Calculated properties

Crystal  Space group  Method  Electronic part of the relative permittivity at the r²SCAN level  experiment
Sc4As2O9  P1  DFT-r2SCAN  3.92  -
Sb3AsS6  Pmn2_1  DFT-r2SCAN  11.39  -
ordered Sr0.2Ca0.8O  C2/m  DFT-r2SCAN  3.53  -
BeGeAsP  Cc  DFT-r2SCAN  10.36  -
Tl2PbZrSe4  C2/c  DFT-r2SCAN  10.58  -
Mg3MoN4  Pmn21  DFT-r2SCAN  4.88  -
ScGa(BO3)2  R-3  DFT-r2SCAN  3.57  -
LiNbO3-type MgTiO3  -  DFT-r2SCAN  4.69  -
Ag2CdSiSe2S2  C2  DFT-r2SCAN  6.47  -
orthorhombic YAlO3  -  DFT-r2SCAN  3.85  electronic permittivity 3.7 (orthorhombic distorted perovskite (Pbnm), single crystal, along c, 300 K, spectroscopic ellipsometry)
Ca4CdS5  R3m  DFT-r2SCAN  3.79  -
NaSrLaF6  P3  DFT-r2SCAN  2.34  -